| Compound | Space group | System | Method | Remark | Result | measured |
|---|---|---|---|---|---|---|
| MoRu6Co3 | P3m1 | +3% biaxial strain in the (10-10) plane | DFT-PBEsol | - | DOS within ~0.2 eV of EF 1.059 states/eV per atom; spin polarization near the Fermi level -10.27 %; maximum local spin moment 1.558 Bohr magnetons; energy difference ΔE with respect to the unstrained lattice 36.34 meV/atom; average of the two in-plane principal stresses (tension taken as positive) 14.27 GPa | - |
| Ta3Si | I-4, No. 82 | - | AM05 | - | theoretical VBM–CBM gap 0.00 eV | Ta3Si (A15, Pm-3n): band gap = 0 eV (a metal, no gap) |
| ZrNbMn4 | F-43m, No. 216 | tetrahedral spin order | DFT-PBEsol | - | volume 13.2 Å^3/atom | - |
| Na3Zn | Fm-3m | - | DFT-PBEsol | - | DOS within ~0.2 eV of EF 0.426 states/eV per atom; mean magnitude of the group velocity on the Fermi surface 8.147 10⁵ m/s; VRH shear modulus G 3.91 GPa; E_Hill 10.64 GPa; C11 13.81 GPa; C12 12.16 GPa | - |
| TaCoAl5 | P4/mmm, No. 123 | - | BEEF-vdW | - | DOS within ~0.2 eV of EF 0.493 states/eV per atom | - |
| BaAg2IrF8 | P2/m | - | SevenNet-0 (machine-learned potential) | - | VRH shear modulus G 6.12 GPa; E_Hill 17.22 GPa; Voigt-Reuss-Hill Poisson ratio ν_VRH 0.407; speed of sound (longitudinal, polycrystalline) 2.625 km s⁻¹; polycrystalline transverse sound velocity 1.038 km s⁻¹; Debye characteristic temperature from elastic data 136.2 K | - |
| NbCdI4 | C2/m, No. 12 | with the lattice vectors of VCdI4 | vdW-DF-C09 | doubtful: a missing or small moment may come from starting with too little spin, or none | theoretical VBM–CBM gap 0.00 eV | - |
| TiNbCo2Cu | Pmc2_1, No. 26 | - | DFT-PBEsol | - | DOS within ~0.4 eV of EF 0.862 states/eV per atom | - |
| alpha-CO | - | under 1.5 GPa | vdW-DF2 | - | volume 17.4 Å^3/atom | - |
| ScSi2 | Fm-3m, No. 225 | - | sX-LDA | doubtful: it includes the strain energy of another functional's geometry | total-energy difference E − E_Cmcm 681.7 meV/atom | - |
| Cu4ZnGe | P-1, No. 2 | - | PET-OMat-S (machine-learned potential) | without LO-TO splitting | maximum zone-center phonon frequency (no LO-TO splitting) 226 1/cm | - |
| TaSi6CGe6 | R3m | - | DFT-PBEsol | - | formation energy per atom 0.27 eV atom⁻¹ | - |
| Pd6Cd | R-3, No. 148 | - | r2SCAN+D3(BJ) | - | DOS within ~0.2 eV of EF 0.962 states/eV per atom | - |
| BaSbO3 | C2/m, No. 12 | uniaxially strained by +1.5% along [001] | DFT (r2SCAN) | doubtful | electron effective mass m* 0.27 m₀ | - |
| NbW2MoS8 | P3m1 | - | MS0 | doubtful: it includes the strain energy of another functional's geometry | formation energy per atom -0.84 eV atom⁻¹ | - |
| Nb3MoSe2Te6 | P3m1, No. 156 | uniaxially strained by -0.5% along [1-100] | r2SCAN-L | - | theoretical VBM–CBM gap 0.00 eV | - |
| Y3RuPb3Ge2 | P-62m, No. 189 | - | DFT-PBEsol | - | DOS within ~0.2 eV of EF 0.495 states/eV per atom; C11 90.19 GPa; C12 97.71 GPa; C13 50.58 GPa; C33 133.5 GPa; C44 28.14 GPa | - |
| Pt2Ni | Immm | spins alternating (110) planes | DFT (r2SCAN) | - | volume 14.0 Å^3/atom | - |
| BaOsGeO6 | P312, No. 149 | shear strain of +1.2% between the [1-100] and [11-20] directions | SCAN0 | - | theoretical VBM–CBM gap 2.64 eV | - |
| C40 TiSi2 | - | - | DFT (r2SCAN) | - | C33 420.1 GPa; C44 96.73 GPa; Voigt-Reuss-Hill Poisson ratio ν_VRH 0.169; speed of sound (longitudinal, polycrystalline) 8.842 km s⁻¹; polycrystalline transverse sound velocity 5.578 km s⁻¹; Debye characteristic temperature from elastic data 758.3 K | TiSi2 (Fddd): Poisson's ratio = 0.188 (single crystal, Hill average of Nakamura's measured elastic constants), longitudinal speed of sound = 8.629 km/s (single crystal, Hill average of Nakamura's measured single-crystal elastic constants), transverse speed of sound = 5.345 km/s (single crystal, Hill average of Nakamura's measured single-crystal elastic constants), Debye temperature = 727 K (single crystal, from elastic constants, Hill average of Nakamura's measured single-crystal elastic constants) |
| BaSrSbBr | R3m, No. 160 | - | PBEsol+D3(BJ) | - | formation energy per atom -1.62 eV atom⁻¹ | - |
| Y2Ag2Al3 | C2/m, No. 12 | - | PET-OMat-S (machine-learned potential) | - | minimum optical phonon frequency ω_min at the Γ point (imaginary modes negative) 84.80 1/cm | - |
| FeMnS3 | P21/m | - | PET-OMat-S (machine-learned potential) | - | volume 15.4 Å^3/atom | - |
| Y2RePt3Si4 | P-4m2 | +4.5% biaxial strain in the (001) plane | DFT (r2SCAN) | - | volume 17.9 Å^3/atom | - |
| V3WTi2C6 | P-3m1, No. 164 | - | DFT-PBEsol | - | minimum optical phonon frequency ω_min at the Γ point (imaginary modes negative) 87.98 1/cm | - |
| Mn2FePtPd2 | P4mm, No. 99 | uniaxially strained by +1.5% along [110] | DFT (r2SCAN) | not the ground state | DOS within ~0.2 eV of EF 0.520 states/eV per atom; spin polarization near the Fermi level -56.22 %; maximum local spin moment 4.132 Bohr magnetons; energy difference ΔE with respect to the unstrained lattice 1.411 meV/atom; uniaxial stress σ (positive in tension) 1.945 GPa | - |
| Y3HfO | Pm-3m, No. 221 | - | DFT (LDA) | - | Voigt-Reuss-Hill Poisson ratio ν_VRH 0.282 | - |
| Sr3In2O6 | I4/mmm, No. 139 | - | LAK | - | mh* (harmonic average over directions) 0.903 m₀ | - |
| Hf6PtAl2 | P-62m, No. 189 | - | MVS | - | optical reflectivity at a wavelength of 589 nm 47.98 %; real refractive index (589 nm) 3.570; extinction coefficient at 589 nm 2.563; real refractive index (193 nm) 1.656; extinction coefficient at 193 nm 1.948 | - |
| B2 CoSi | - | ferromagnetic order | hybrid DFT (HSE06) | - | DOS within ~0.4 eV of EF 0.105 states/eV per atom; spin polarization near the Fermi level 47.11 %; maximum local spin moment 1.078 Bohr magnetons | - |
| Pt4NiGa | Cmmm, No. 65 | spin-paired calculation | DFT-PBEsol | - | a-axis lattice constant 3.895 angstrom; lattice constant b 11.10 angstrom; c-axis lattice parameter 3.884 angstrom; density 17.97 g cm⁻³; average nearest-neighbor distance ⟨dNN⟩ 2.614 angstrom | - |
| Pd6AgAl2 | Fmmm, No. 69 | with the lattice vectors of Pd6CuAl2 | DFT (r2SCAN) | - | average nearest-neighbor distance ⟨dNN⟩ 2.576 angstrom; ⟨dNN⟩ (Ag site, 12-fold coordination) 2.697 angstrom | - |